Sc6As3TeSe2 [C2/m] | DFT (PBEsol) | K0: 86 GPa
trigonal InBiCl6 [P312] | HSE06+D3 (remark: without LO-TO splitting) | maximum zone-center phonon frequency (no LO-TO splitting): 267 cm^-1
tetragonal NiCu4 [I4/m] | optPBE-vdW | V/N: 11.9 Å³ per atom
TiZrSSe3 [P1] | HSE06+D3(BJ) | calculated band gap: 0.75 eV
tetragonal In2Mg [I4/mcm] | DFT (PBEsol) (remark: without LO-TO splitting) | maximum zone-center phonon frequency (no LO-TO splitting): 318 cm^-1
cubic MnCu4In [F-43m], ε_[110] = +3%, uniaxial | SCAN+rVV10 | DOS near EF (about ±0.2 eV): 0.311 states/eV per atom | spin polarization P close to the Fermi level: 25.45 % | highest spin magnetic moment among all atomic sites: 4.169 μ_B; vs experiment: unstrained MnCu4In (P63mc): ordered moment = 4.5 μB (for Mn, at 22 K, by neutron diffraction)
tetragonal Rh3Sn [I4/mmm] | HISS | DOS near EF (about ±0.2 eV): 0.574 states/eV per atom | Fermi-surface average of vF: 4.266 10⁵ m/s
tetragonal Hg2STe [I-42d] | DFT (PBEsol) | V/N: 29.7 Å³ per atom